r²SCAN gives the (100) surface of MgTe (P42/mnm) (11.6 Å film) a CBM depth below vacuum of 3.26 eV. GW (G₀W₀@r²SCAN) gives nitrogen substituting for oxygen (site 2 of 2) in orthorhombic CaO₃Sn₂ (Pnma) (8.33% N) a calculated largest eigenvalue gap in the neighborhood of the Fermi level of 0.997 eV and a calculated energy separation between the highest filled and lowest empty states of 0.838 eV. r²SCAN+rVV10 predicts that the tetragonal Nb₂Ni(100) surface (I4/mcm) (12.3 Å film) has a density of states within about 0.2 eV of the Fermi energy of 1.093 states/eV per atom. r²SCAN gives platinum substituting for aluminum in cubic AlFe (Pm3̄m) (1 in 16) (remark: doubtful) a cell spin magnetic moment of 28.36 μB. PBEsol predicts that trigonal Ga₄In₂PSb₅ (P3m1) has a bulk elastic modulus of 49 GPa. r²SCAN gives triclinic F₆InPt (P1̄) (remark: doubtful: the average over energy may be far from the value at the Fermi level itself, and can even change the other way) a density of states within about 0.4 eV of the Fermi energy of 0.336 states/eV per atom. r²SCAN+SOC predicts that the (110) surface of SrZrPd2 (P4/mmm) (9.6 Å film) (remark: doubtful: it includes the strain energy of another functional's geometry) has a surface energy γ of 0.88 J m-2. r²SCAN predicts that a neutral missing aluminum atom in tetragonal AlCaCu₂S₄ (I4̄2m) (32-atom cell, from the pure elements) has a ΔEf of 5.31 eV. optB88-vdW predicts that the (111) surface of Pd (Fm-3m) (17.9 Å film) has a work function φ of 5.36 eV. When it is measured, the work function is 5.67 eV ((111) face, from a review of measurements). PET-OMAD-S (machine-learned potential) predicts that a neutral Si vacancy in LaAuSi (P63/mmc) (24-atom cell, from the pure elements) has a ΔEf of 1.67 eV. r²SCAN predicts that tetragonal Al₆InP₇ (I4̄m2) has a calculated largest eigenvalue gap in the neighborhood of the Fermi level of 1.804 eV and a calculated energy separation between the highest filled and lowest empty states of 1.804 eV. PET-OMat-S (machine-learned potential) gives the tetragonal Cl₄IRb₅(100) surface (I4/mmm) (9.6 Å film) a surface energy γ of 0.16 J m-2.